Crystal	Space group	System	Method	Theoretical band-gap energy [eV]	measured
rhombohedral TiSiC2	#160	under uniaxial strain of +2% in the [1-100] direction, other dimensions fixed	PBEsol	1.14	-
Ir	-	(001) in-plane biaxial strain of +3%	LDA	0.00	unstrained Ir (Fm-3m): band gap = 0 eV (a metal, no gap)
rock-salt RbF	Fm-3m	at 3 GPa	HSE06@PBE	8.15	RbF (rock salt, Fm-3m) at ambient pressure: band gap = 10.3 eV (mostly low-temperature values)
antifluorite K2Se	#225	4 GPa	LDA+SOC	2.19	-